## LaNi5 (P6/mmm), constrained to the PuNi5 lattice
PBEsol results
calculated band gap: 0.00 eV
lab value: unstrained LaNi5 (Haucke compound, P6/mmm): band gap 0 eV (a metal, no gap)

## CB4Cl6O (R3m)
r²SCAN+D3(BJ) results
remark: doubtful: two programs disagree under rVV10
mean electron effective mass: 2.29 m_e

## Cd3PbS4 (Pm-3m)
LDA results
bulk modulus: 81 GPa

## CoMn (P3m1)
PBEsol+SOC results
density of states within about 0.2 eV of the Fermi level: 1.438 states/eV per atom
largest spin moment on one atom: 1.172 μB
largest orbital moment on one atom, in size: 0.050 μB

## ScNi2InN (P4/mmm)
PET-OMat-S (machine-learned potential) results
shear modulus (Hill average): 54.94 GPa
Young's modulus (Hill average): 145.0 GPa
elastic constant C11: 180.9 GPa
elastic constant C12: 126.1 GPa
elastic constant C13: 71.47 GPa
elastic constant C33: 317.2 GPa

## V7Ru (I4/mmm), -1.5% axial strain in the [001] direction
r2SCAN results
lattice constant a: 4.228 Å
lattice constant c: 11.72 Å
density: 7.255 g/cm³
mean distance to the nearest neighbour: 2.547 Å
shortest distance from V to its first shell of neighbours: 2.538 Å
longest distance from V to its first shell of neighbours: 2.992 Å

## Ag3Cl5 (C2/m), +3% axial strain in the [010] direction
PBEsol results
volume: 24.1 Å³/atom

## Ca3Cu4In2 (C2/m)
r2SCAN results
volume: 21.7 Å³/atom

## Zr3Ti3GaBi2 (P-62m), (0001) biaxial strain, ε = +0.8%
PBEsol results
volume: 20.3 Å³/atom

## AgSnTlS3 (Cmcm), (001) biaxial strain, ε = -0.8%
HSE06 results
calculated band gap: 0.99 eV

## ordered Cs1.5Rb0.5O (P-4m2)
PBEsol results
volume: 28.3 Å³/atom

## beta-Mn-type Mo3Al2C
revTPSS results
density of states within about 0.4 eV of the Fermi level: 0.661 states/eV per atom

## RbAuC2 (P4/mmm)
PBEsol results
shear modulus (Hill average): 17.46 GPa
Young's modulus (Hill average): 45.11 GPa
elastic constant C11: 24.95 GPa
elastic constant C12: 13.97 GPa
elastic constant C13: 0.41 GPa

## Cs2ZrClBr5 (I4mm)
r2SCAN results
shear modulus (Hill average): 6.31 GPa
Young's modulus (Hill average): 15.98 GPa
elastic constant C11: 20.77 GPa
elastic constant C12: 5.13 GPa
elastic constant C13: 8.31 GPa

## C3H6S (P21/c)
r²SCAN+D3(BJ) results
remark: doubtful
mean electron effective mass: 3.44 m_e

## Sr2RuFeO6 (C2/m), -1% axial strain in the [100] direction
HSE06 results
uniaxial stress, positive in tension: -2.532 GPa

## Zr3GeP (P-1)
PBEsol results
formation energy: -0.93 eV/atom

## ordered Rb0.4Na0.6Br (C2/m)
LDA results
remark: doubtful: it includes the strain energy of another functional's geometry
formation energy: -1.85 eV/atom

## BiF3 (Cmcm)
DD-RSH-CAM results
calculated band gap: 8.10 eV

## RuNi2Cu2Al5 (P4mm)
PET-OMat-S (machine-learned potential) results
formation energy: -0.50 eV/atom

## Hg3Zn5S6Te2 (P3m1)
PBEsol results
lowest optical phonon at the zone centre (negative if imaginary): 17.83 cm⁻¹

## V5Ga2C3 (R-3m)
PBEsol results
formation energy: -0.60 eV/atom

## Nb3V5Pt (Imm2)
PET-OMat-S (machine-learned potential) results
volume: 15.3 Å³/atom

## ZrRhAu (I4mm)
revTPSS results
density of states within about 0.2 eV of the Fermi level: 0.652 states/eV per atom
mean Fermi velocity: 2.940 10⁵ m/s

## MnFe8Co3Pt4 (P4mm)
r2SCAN results
density of states within about 0.4 eV of the Fermi level: 0.608 states/eV per atom
spin polarisation near the Fermi level: -31.62 %
largest spin moment on one atom: 3.228 μB

## Sr2NiO4 (Fd-3m)
MS1 results
remark: doubtful: it includes the strain energy of another functional's geometry
formation energy: -1.65 eV/atom

## β-O (R-3m)
HSE06+D3(BJ) results
remark: doubtful
mean electron effective mass: 3.25 m_e

## V4O9 (Pnma), +1% uniaxial strain along [010]
HSE06 results
volume: 11.9 Å³/atom
lab value: unstrained V4O9 (Pnma): volume 11.76 Å³/atom (diffraction)

## Ca6AlGaO2 (Fm-3m)
PET-OMat-S (machine-learned potential) results
bulk modulus: 51 GPa

## ScOs2 (Fd-3m)
MACE-MPA-0 (machine-learned potential) results
formation energy: -0.32 eV/atom

## Ni5AuCu4Bi2 (Cm)
optB88-vdW results
remark: doubtful: it includes the strain energy of another functional's geometry
formation energy: 0.24 eV/atom

## K2CdGeO4 (I-4)
MACE-MPA-0 (machine-learned potential) results
elastic constant C44: 27.50 GPa
Poisson's ratio (Hill average): 0.354
longitudinal speed of sound in a polycrystal: 4.194 km/s
transverse speed of sound in a polycrystal: 1.992 km/s
elastic Debye temperature: 255.7 K